Simulation summary

Formula & Symmetry & Case & Method & Remark & V/N [Å3/atom] & expt. \\
\hline
hexagonal lithium persulfide & P-6m2, no. 187 & - & LDA & - & 15.7 & - \\
hexagonal Zr3Sn & P6_3/mmc, no. 194 & - & SevenNet-l3i5 (machine-learned potential) & - & 22.4 & Zr3Sn (Pm-3n): volume 22.31 Å³/atom (diffraction) \\
Mg5S4Te & I-4m2 & +1% biaxial strain in the (001) plane & r²SCAN & - & 24.7 & - \\
monoclinic TiGeO4 & P2/c, no. 13 & - & rigid-ion Morse (force field) & - & 9.9 & - \\
AgPtCu4 & F-43m & - & LDA & - & 12.4 & - \\
tetragonal K3InI4 & I4/mmm, no. 139 & under uniaxial strain of +1% in the [100] direction & SevenNet-0 (machine-learned potential) & - & 46.9 & - \\
orthorhombic Al2Ga2P2BiSb & Pmm2, no. 25 & - & PET-OMAD-S (machine-learned potential) & - & 24.8 & - \\
monoclinic Al2In2PAsSb2 & Cm, no. 8 & - & TM & - & 27.5 & - \\
cubic Cu2P & Fm-3m, no. 225 & - & LDA & - & 12.8 & - \\
monoclinic RaS2 & C2/c, no. 15 & (001) in-plane biaxial strain of -0.8% & HSE06 & - & 31.7 & - \\
rhombohedral copper aluminum telluride & R3m, no. 160 & - & rev-vdW-DF2 & - & 28.6 & - \\
orthorhombic Ba2MgO3 & Immm, no. 71 & - & SevenNet-0 (machine-learned potential) & - & 17.6 & - \\
rhombohedral rhenium diboride & R-3m, no. 166 & - & PET-OMAD-S (machine-learned potential) & - & 8.8 & ReB2 (P63/mmc): volume 9.08 Å³/atom (diffraction) \\
monoclinic Sr2Hf3S8 & C2/m, no. 12 & under an applied pressure of 4 GPa & PET-MAD-S 1.6 (machine-learned potential) & - & 23.9 & - \\
tetragonal RbF2 & I4/mmm, no. 139 & - & PBEsol & - & 18.5 & - \\
monoclinic Mg4Pb2Se5S & C2/m, no. 12 & - & r²SCAN & - & 22.9 & - \\
orthorhombic Au2Al & Cmc2_1, no. 36 & - & LDA & doubtful: it relaxed to a cell whose proportions differ from the given one's by over 8% & 16.5 & - \\
monoclinic Cd2Zn2Se3Te & C2, no. 5 & - & PBEsol & - & 26.4 & - \\
VIr5 & Cmmm & - & mBEEF & - & 13.4 & - \\
Mg6Tl2N & Fm-3m & - & AM05 & - & 19.3 & - \\
orthorhombic Sn4SSe2Te & Cmmm, no. 65 & - & r²SCAN & - & 27.7 & - \\
cubic NbGe & P2_13, no. 198 & - & HSE06 & - & 16.7 & - \\
Cd3Zn3Se2Te4 & Cm & - & MACE-MPA-0 (machine-learned potential) & - & 31.0 & - \\
tetragonal CsRbK2OI2 & I4mm, no. 107 & - & HSE06 & - & 39.6 & - \\
orthorhombic Ca2In2I5Cl & Amm2, no. 38 & - & r²SCAN & - & 38.3 & - \\
cubic Ca4Cu & Pm-3m, no. 221 & - & LDA & - & 33.3 & - \\
Ti2Ta5Hf & I4/mmm & - & optB88-vdW & - & 18.2 & - \\
In4NAs3 & Cm & - & r²SCAN & - & 24.7 & - \\
Ba2Cu2STeSe & Cm & +1% biaxial strain in the (001) plane & HSE06 & - & 26.6 & - \\
hexagonal rubidium dichloroiodide & P6_3/mmc, no. 194 & - & PET-OMat-S (machine-learned potential) & - & 48.9 & - \\
orthorhombic TaNi2 & Immm, no. 71 & - & PET-OMAD-S (machine-learned potential) & - & 12.8 & TaNi2 (I4/mmm): volume 13.11 Å³/atom (diffraction) \\
orthorhombic ScRuGa & Cmcm, no. 63 & - & PBEsol & - & 16.3 & - \\